Simulation summary

[PBE+D3(BJ)] IPZr (P3m1, trigonal): directional harmonic mean hole mass ⟨1/m_h*⟩⁻¹ = 0.989 m0, polycrystalline shear modulus in the Voigt-Reuss-Hill approximation = 24.13 GPa, E_VRH = 58.03 GPa, c11 = 94.20 GPa, c12 = 20.61 GPa
[DFT-LDA] CdO2Sn (P4mm, tetragonal): electron effective mass m* = 0.36 m0
[GGA-PBE] Ag3Co3Sn2 (P4mm, tetragonal), pressurized to 10 GPa: mean atomic volume = 14.9 Å^3/atom
[SevenNet-l3i5 (machine-learned potential)] wurtzite beryllium telluride, -3.6% isotropic strain within the (0001) plane: strain energy E_s = 23.43 meV atom⁻¹, mean in-plane normal stress in the tension-positive convention = -4.922 GPa
[GGA-PBE] Ni4Sb9Sn3 (Cm, monoclinic): magnetic moment = 0.00 μB per atom
[GGA-PBEsol] La2Bi (I4/mmm), +2.25% biaxial strain in the (001) plane: unit cell dimension a = 4.728 Å, length of lattice vector c = 18.07 Å, calculated density = 8.006 g/cm3, average distance from each atom to its closest neighbor = 3.335 Å, smallest first-neighbour distance of bismuth = 3.331 Å, maximum distance from Bi to its first-shell neighbors = 3.442 Å
[LDA (VWN)] RuPd2NiSi4 (Pm), -2.4% uniaxial strain along [100]: electronic density of states near the Fermi level (within about 0.2 eV) = 0.313 states/eV per atom
[GGA-PBEsol] Cd3O8Sc2Sn (Cm, monoclinic), +3% [001] uniaxial strain: directional harmonic mean hole mass ⟨1/m_h*⟩⁻¹ = 4.271 m0, strain energy E_s = 3.383 meV atom⁻¹, uniaxial stress (tension positive) = 2.803 GPa
[SevenNet-l3i5+D3(BJ) (machine-learned potential)] ordered NaTa0.5Nb0.5O3 (R3, rhombohedral) (remark: without LO-TO splitting): highest optical phonon frequency at Γ = 905 1/cm
[PBE+D3] BeCd2Se4Zn (Pm, monoclinic), +1.5% isotropic strain within the (100) plane: electron effective mass m* = 0.11 m0
[PBE+D3(BJ)] ordered MoSe0.5Te1.5 (P3m1, trigonal), +2% [11-20] uniaxial strain: lowest zone-center optical phonon frequency (negative if imaginary) = 29.91 1/cm
[GGA-PBE] GaS3Zr2 (P-3m1, trigonal), pressurized to 0.5 GPa: electronic density of states near the Fermi level (within about 0.2 eV) = 0.293 states/eV per atom
[PBE0@PBE] HfSiO4 (hafnium silicate) (Cmmm, orthorhombic): theoretical energy gap = 4.44 eV [experiment: HfSiO4 (amorphous): band gap = 6.0 eV]
[PET-OMAD-S+D3(BJ) (machine-learned potential)] ordered MgS0.25Se0.5Te0.25 (Pmm2, orthorhombic): E_form = -1.13 eV/atom
[PET-OMat-S (machine-learned potential)] Ba2PS6Ta (R-3, rhombohedral) (remark: without LO-TO splitting): highest optical phonon frequency at Γ = 377 1/cm
[GGA-PBEsol] zinc-blende CdS (F-43m): mean atomic volume = 24.6 Å^3/atom [experiment: volume = 24.81 Å³/atom (diffraction)]